Calculated properties

Al6ScBN8 [P3m1] by PBEsol -> elastic tensor component C13 114.1 GPa, elastic tensor component C33 382.9 GPa, elastic tensor component C44 28.10 GPa, ν_VRH 0.404, polycrystalline longitudinal elastic wave velocity vl 8.730 km/s, transverse sound velocity vt of the polycrystalline aggregate 3.497 km/s
LiLaSe2 [R-3m] by r2SCAN -> elastic tensor component C13 21.27 GPa, elastic tensor component C33 52.41 GPa, elastic tensor component C44 15.04 GPa, ν_VRH 0.284, polycrystalline longitudinal elastic wave velocity vl 3.655 km/s, transverse sound velocity vt of the polycrystalline aggregate 2.007 km/s
Cd2Zn4S3Se3 [P3m1] by PBEsol -> elastic tensor component C13 42.47 GPa, elastic tensor component C33 123.8 GPa, elastic tensor component C44 20.37 GPa, ν_VRH 0.331, polycrystalline longitudinal elastic wave velocity vl 4.385 km/s, transverse sound velocity vt of the polycrystalline aggregate 2.203 km/s
HfCr3N2 [P4mm] by PBEsol (remark: doubtful) -> elastic tensor component C13 105.5 GPa, elastic tensor component C33 492.9 GPa, elastic tensor component C44 108.9 GPa, largest atomic spin magnetic moment 2.139 μ_B, ν_VRH 0.236, polycrystalline longitudinal elastic wave velocity vl 6.829 km/s
HfGeO4 [I-4m2] by AM05 -> elastic tensor component C13 141.7 GPa, elastic tensor component C33 263.9 GPa, elastic tensor component C44 46.30 GPa, ν_VRH 0.353, polycrystalline longitudinal elastic wave velocity vl 6.203 km/s, transverse sound velocity vt of the polycrystalline aggregate 2.955 km/s
In2Mg2S3Te2 [P-3m1] by rev-vdW-DF2 -> elastic tensor component C13 13.25 GPa, elastic tensor component C33 50.05 GPa, elastic tensor component C44 12.56 GPa, ν_VRH 0.279
Fe2Sr3O4Cl2 [I4/mmm] by PBEsol -> elastic tensor component C13 40.95 GPa, elastic tensor component C33 69.90 GPa, elastic tensor component C44 38.88 GPa, largest atomic spin magnetic moment 2.815 μ_B, ν_VRH 0.235, polycrystalline longitudinal elastic wave velocity vl 5.101 km/s; vs expt.: ordered moment 2.82 μB (for Fe)
NiIrMnTi [P42/mmc] by PBEsol (remark: doubtful: it relaxed to a cell whose proportions differ from the given one's by over 8%) -> elastic tensor component C13 186.1 GPa, elastic tensor component C33 367.4 GPa, elastic tensor component C44 141.8 GPa, largest atomic spin magnetic moment 2.373 μ_B, ν_VRH 0.290, polycrystalline longitudinal elastic wave velocity vl 5.516 km/s
TaLuN2O [P4mm], pressure: 10 GPa by PBEsol -> elastic tensor component C13 142.5 GPa, elastic tensor component C33 233.5 GPa, elastic tensor component C44 20.70 GPa, ν_VRH 0.377
YZrN2 [P4/mmm] by PBEsol -> elastic tensor component C13 93.54 GPa, elastic tensor component C33 470.8 GPa, elastic tensor component C44 143.1 GPa, ν_VRH 0.211, polycrystalline longitudinal elastic wave velocity vl 7.974 km/s, transverse sound velocity vt of the polycrystalline aggregate 4.826 km/s
MoTaC2 [P-6m2] by HSEsol -> elastic tensor component C13 157.7 GPa, elastic tensor component C33 927.5 GPa, elastic tensor component C44 185.6 GPa, ν_VRH 0.256, polycrystalline longitudinal elastic wave velocity vl 7.385 km/s, transverse sound velocity vt of the polycrystalline aggregate 4.229 km/s
NiCo2Fe5 [R3m] by PBEsol -> elastic tensor component C13 112.0 GPa, elastic tensor component C33 411.4 GPa, elastic tensor component C44 79.73 GPa, largest atomic spin magnetic moment 2.633 μ_B, ν_VRH 0.311, polycrystalline longitudinal elastic wave velocity vl 6.240 km/s
MnNaAs [P4/nmm], pressure: 4.5 GPa by HSE06 (remark: doubtful: it relaxed to a cell whose proportions differ from the given one's by over 8%) -> elastic tensor component C13 36.18 GPa, elastic tensor component C33 98.55 GPa, elastic tensor component C44 19.20 GPa, largest atomic spin magnetic moment 4.503 μ_B, ν_VRH 0.294, polycrystalline longitudinal elastic wave velocity vl 4.564 km/s; vs expt.: MnNaAs (PbFCl type, P4/nmm) at ambient pressure: ordered moment 4.01 μB (for Mn, extrapolated to 0 K)
GaCr7 [I4/mmm] by PBEsol (remark: doubtful) -> elastic tensor component C13 94.48 GPa, elastic tensor component C33 345.4 GPa, elastic tensor component C44 113.7 GPa, largest atomic spin magnetic moment 1.114 μ_B, ν_VRH 0.172, polycrystalline longitudinal elastic wave velocity vl 6.091 km/s
Mo3VS7Se [P3m1] by rVV10 -> elastic tensor component C13 13.34 GPa, elastic tensor component C33 55.16 GPa, elastic tensor component C44 12.21 GPa, largest atomic spin magnetic moment 0.790 μ_B, ν_VRH 0.252
BeZn6Se7 [R3m] by HSE06 -> elastic tensor component C13 36.75 GPa, elastic tensor component C33 124.2 GPa, elastic tensor component C44 27.25 GPa, ν_VRH 0.293, polycrystalline longitudinal elastic wave velocity vl 4.555 km/s, transverse sound velocity vt of the polycrystalline aggregate 2.465 km/s
AgRh6Cr [P4/mmm] by PBEsol -> elastic tensor component C13 186.5 GPa, elastic tensor component C33 384.4 GPa, elastic tensor component C44 154.5 GPa, largest atomic spin magnetic moment 0.822 μ_B, ν_VRH 0.278, polycrystalline longitudinal elastic wave velocity vl 6.056 km/s
Fe2YSrO5 [P4/mmm] by HSE06 -> elastic tensor component C13 68.90 GPa, elastic tensor component C33 192.9 GPa, elastic tensor component C44 51.77 GPa, largest atomic spin magnetic moment 3.925 μ_B, ν_VRH 0.289, polycrystalline longitudinal elastic wave velocity vl 6.697 km/s
UAsS [I4/mmm] by r2SCAN -> elastic tensor component C13 43.50 GPa, elastic tensor component C33 154.9 GPa, elastic tensor component C44 53.05 GPa, largest atomic spin magnetic moment 2.359 μ_B, ν_VRH 0.230, polycrystalline longitudinal elastic wave velocity vl 4.306 km/s; vs expt.: UAsS (ZrSiS type, P4/nmm): ordered moment 1.2 μB (for U)
CoIr2Zr [P4/mmm] by HISS+SOC -> elastic tensor component C13 182.9 GPa, elastic tensor component C33 374.5 GPa, elastic tensor component C44 166.1 GPa, ν_VRH 0.251, polycrystalline longitudinal elastic wave velocity vl 5.131 km/s, transverse sound velocity vt of the polycrystalline aggregate 2.959 km/s
InCo2Fe2 [R-3m] by LDA -> elastic tensor component C13 130.4 GPa, elastic tensor component C33 304.4 GPa, elastic tensor component C44 63.94 GPa, largest atomic spin magnetic moment 2.469 μ_B, spin-orbit-induced magnetic anisotropy energy (positive for an easy axis) 0.156 meV atom⁻¹, volumetric magnetocrystalline anisotropy Kmc (positive for easy axis, negative for easy plane) 2.078 MJ/m³
AlRuCo [P3m1] by PBEsol -> elastic tensor component C13 101.5 GPa, elastic tensor component C33 372.1 GPa, elastic tensor component C44 93.86 GPa, largest atomic spin magnetic moment 1.674 μ_B, ν_VRH 0.279, polycrystalline longitudinal elastic wave velocity vl 6.382 km/s
B6PAs3Sb2 [P3m1] by GAM -> elastic tensor component C13 29.73 GPa, elastic tensor component C33 321.3 GPa, elastic tensor component C44 110.5 GPa, ν_VRH 0.131, empirical Vickers hardness estimate 18.28 GPa, polycrystalline longitudinal elastic wave velocity vl 7.334 km/s
Ba4AsTe2I [I4/mmm] by PBEsol -> elastic tensor component C13 9.36 GPa, elastic tensor component C33 62.34 GPa, elastic tensor component C44 10.31 GPa, ν_VRH 0.265, polycrystalline longitudinal elastic wave velocity vl 3.193 km/s, transverse sound velocity vt of the polycrystalline aggregate 1.807 km/s